DFT results

compound; space group; system; method; result; experimental value
CdTe2; #58; -; DFT-PBEsol; computed band gap 0.00 eV; CdTe2 (Pa-3): band gap 1.08 eV (film, indirect gap)
Cd4Te3S; I-42m; -; the study of doping limits (r2SCAN+rVV10, against HSE06's band edges); "lowest Fermi level attainable by p-type doping, referenced to the VBM -0.18 eV; n-type dopability limit below the conduction-band minimum (CBM) -0.44 eV"; -
KNbO2; #194; -; r2SCAN+rVV10, for its lowest face; "E_surf 0.71 J/m2; ionization potential of the surface 2.77 eV"; -
BeSiN2; #26; point defect Cu_i; the study of a defect (r2SCAN, against HSE06's band edges); "defect formation energy (DFE) with E_F at the center of the band gap, under defect-favoring growth conditions 6.44 eV; formation energy of interstitial Cu at mid-gap, referenced to elemental Cu 6.44 eV"; -
LiTlCd2Te4; I-42m; -; an optimally tuned hybrid with spin-orbit coupling; computed band gap 1.31 eV; -
DyPaO4; #166; -; DFT (r2SCAN); formation energy from the elements -4.04 eV/atom; -
SiB5CP5; #156; -; r2SCAN+rVV10; "mass density 3.00 g/cc; energy above the convex hull of competing phases 45 meV atom⁻¹; cohesive energy per atom 5.57 eV/atom"; -
PbTiO3; R-3; -; DFT (r2SCAN); "mass density 6.15 g/cc; cohesive energy per atom 5.73 eV/atom"; PbTiO3 (P4mm): density 7.9 g/cm³ (single crystal)